First-principles data

- orthorhombic YAg (Cmcm, no. 63): DFT (PBEsol) formation energy from the elements -0.32 eV per atom [expt.: YAg (Pm-3m): formation enthalpy = -53.6 kJ/mol]
- In4SnSiO10 (Amm2): DFT (LDA) formation energy from the elements -1.94 eV per atom
- orthorhombic Ga$_{2}$B$_{2}$N$_{3}$As (Pmm2, no. 25): PBE+D3(BJ) formation energy from the elements -0.27 eV per atom
- trigonal Hg$_{6}$SSe$_{5}$ (P3m1, no. 156): PET-OMat-S (machine-learned potential) formation energy from the elements -0.18 eV per atom